Computed values

CaMo3P in R3m | r²SCAN | atomic volume: 18.9 Å^3/atom
Pd2O3 in P2/m, no spin | r²SCAN | atomic volume: 11.3 Å^3/atom
Ni4Bi2S in P21 | r2SCAN+rVV10 | atomic volume: 16.2 Å^3/atom
Fe4Ge3 in P-3m1 | r²SCAN | atomic volume: 14.0 Å^3/atom
NO2 in P21/m | rev-vdW-DF2 | atomic volume: 12.5 Å^3/atom [expt.: NO2 (P21/c): volume = 13.54 Å³/atom (228 K, diffraction)]
TiRu2 in P63/mmc | r²SCAN | atomic volume: 15.1 Å^3/atom
VZnC in C2/m | r²SCAN | atomic volume: 11.0 Å^3/atom
Y2HfSi in P42/n | r²SCAN | atomic volume: 24.3 Å^3/atom
Ni3TiO5 in Cm | r2SCAN+U | atomic volume: 10.1 Å^3/atom
HoGaBr6 in P2/c, no spin | r2SCAN+rVV10 | atomic volume: 32.5 Å^3/atom
Ga5Ge2Bi in R-3m | r²SCAN | atomic volume: 25.4 Å^3/atom
TbSn3Bi5 in R3m | r2SCAN+rVV10 | atomic volume: 33.6 Å^3/atom
Ca2MnAl3 in R-3m | r²SCAN | atomic volume: 21.0 Å^3/atom
monoclinic wolframite-type CuWO4 in P2/c | r2SCAN+U | atomic volume: 10.9 Å^3/atom [expt.: CuWO4 (P-1): volume = 11.02 Å³/atom (diffraction)]
LiHgTl3Sb4 in P-43m | r2SCAN+rVV10 | atomic volume: 32.8 Å^3/atom
rutile TaO2 in P42/mnm | r²SCAN | atomic volume: 11.7 Å^3/atom [expt.: TaO2 (I41/a): volume = 11.31 Å³/atom (diffraction)]
SnSi6 in P21/m | r²SCAN | atomic volume: 21.7 Å^3/atom
LaCu3O2(CO3) in C2/m | r2SCAN+rVV10 | atomic volume: 13.3 Å^3/atom
GeSeS3 in R-3m | r2SCAN+rVV10 | atomic volume: 24.5 Å^3/atom
BaMnRuH6 in P63mc | r²SCAN | atomic volume: 13.2 Å^3/atom
ScAg3Sb2 in P4mm | r2SCAN+rVV10 | atomic volume: 21.7 Å^3/atom
XeBr2 in Cmmm | r2SCAN+rVV10 | atomic volume: 44.1 Å^3/atom
Y2FeS5 in P21 | r2SCAN+rVV10 | atomic volume: 19.2 Å^3/atom
RbNaLiMn3P3 in P4mm | r2SCAN+rVV10 | atomic volume: 19.5 Å^3/atom
Ba2Ca3O5 in P21/m | r²SCAN | atomic volume: 16.4 Å^3/atom
Zn2GaSbN4 in Pna21 | r2SCAN+rVV10 | atomic volume: 12.3 Å^3/atom
CuGa2 in Fm-3m | r²SCAN | atomic volume: 15.8 Å^3/atom [expt.: CuGa2 (P4/mmm): volume = 15.59 Å³/atom (diffraction)]
Sc2IrO6 in P-31m | r2SCANh | atomic volume: 11.1 Å^3/atom
Nb3N in C2221 | PBEsol | atomic volume: 14.6 Å^3/atom
FeB4N4 in R-3m | r²SCAN | atomic volume: 6.7 Å^3/atom
ZrSe2S in Pnma | r2SCAN+rVV10 | atomic volume: 22.8 Å^3/atom
NiScAlS4 in Cm | r2SCAN+rVV10 | atomic volume: 17.6 Å^3/atom